{"compound": "LaIrP", "space_group": "I4_1md, #109", "system": "(110) in-plane biaxial strain of -2.25%", "method": "PBEsol", "mean atomic volume [A^3/atom]": 19.7}
{"compound": "Hf4S5TeSe2", "space_group": "Cm, #8", "method": "PBEsol", "D_calc [g/cm3]": 6.784, "average nearest-neighbor distance [Å]": 2.581, "a-axis lattice constant [Å]": 12.56, "cell length b [Å]": 7.496, "c lattice constant [Å]": 7.294, "lattice angle β of the conventional cell [deg]": 124.3}
{"compound": "Fe2Ni3", "space_group": "I4/mmm, #139", "method": "PBE", "density of states N(E) averaged over approximately E_F ± 0.2 eV [states/eV per atom]": 0.721, "spin polarization ratio near the Fermi energy [%]": -52.85, "maximum local spin moment [Bohr magnetons]": 2.642}
{"compound": "RuSTe", "space_group": "Cm, #8", "system": "(001) in-plane biaxial strain of +2%", "method": "SevenNet-l3i5 (machine-learned potential)", "strain energy per atom [meV/atom]": 5.393, "mean biaxial stress (tension positive) [GPa]": 2.145}
{"compound": "ZnCd3O4", "space_group": "P-43m, #215", "system": "+2.25% axial strain in the [001] direction", "method": "PW91", "strain energy per atom [meV/atom]": 0.778, "uniaxial tensile stress (negative in compression) [GPa]": 0.771}
{"compound": "CdF2", "space_group": "P3121", "method": "r²SCAN0", "calculated E_g [eV]": 5.63, "experiment": "CdF2 (Fm-3m): band gap = 8.0 eV (approximate value)"}
{"compound": "Sn3GeO8", "space_group": "Pmmm, #47", "method": "BLYP", "remark": "doubtful: it includes the strain energy of another functional's geometry", "enthalpy of formation [eV/atom]": -1.32}
{"compound": "BaSc2ZrO6", "space_group": "P2_1/c, #14", "method": "MACE-MPA-0 (machine-learned potential)", "bulk modulus K [GPa]": 98}
{"compound": "PbZnO2", "space_group": "P4mm, #99", "system": "-1.2% axial strain in the [110] direction", "method": "LDA", "calculated E_g [eV]": 1.48}
{"compound": "In2GaAsSb2", "space_group": "C2/m", "system": "C2 order with 50% unlike pairs", "method": "PET-MAD-S 1.6 (machine-learned potential)", "mean atomic volume [A^3/atom]": 24.9}
{"compound": "RhCo3Si4", "space_group": "R3", "method": "GFN1-xTB (tight binding)", "Hill-averaged shear modulus G_H [GPa]": 65.33, "Young's modulus (Voigt–Reuss–Hill average) [GPa]": 174.6, "c11 [GPa]": 264.9, "c12 [GPa]": 135.0, "c13 [GPa]": 138.4, "c33 [GPa]": 245.2}
{"compound": "Ni3Ag4", "space_group": "I4/mmm, #139", "method": "LDA (VWN)", "remark": "doubtful: the run may have ended in a false, metastable or unconverged electronic or spin state", "density of states N(E) averaged over approximately E_F ± 0.2 eV [states/eV per atom]": 1.127, "maximum local spin moment [Bohr magnetons]": 0.000}
{"compound": "Ag2CuSn", "space_group": "Pmn2_1, #31", "system": "(001) in-plane biaxial strain of -2.4%", "method": "PBEsol", "mean atomic volume [A^3/atom]": 16.6}
{"compound": "In3Se2S", "space_group": "Cm, #8", "method": "PET-OMat-S+D3(BJ) (machine-learned potential)", "mean atomic volume [A^3/atom]": 28.3}
{"compound": "MgSc2S4", "space_group": "Fd-3m, #227", "method": "HSE06", "calculated minimum direct band gap [eV]": 2.617, "experiment": "band gap = 3.0 eV (powder, 300 K, optical)"}
{"compound": "Ru2IrNiSi8", "space_group": "R3m, #160", "system": "at a pressure of 5 GPa", "method": "PBE", "mean atomic volume [A^3/atom]": 14.4}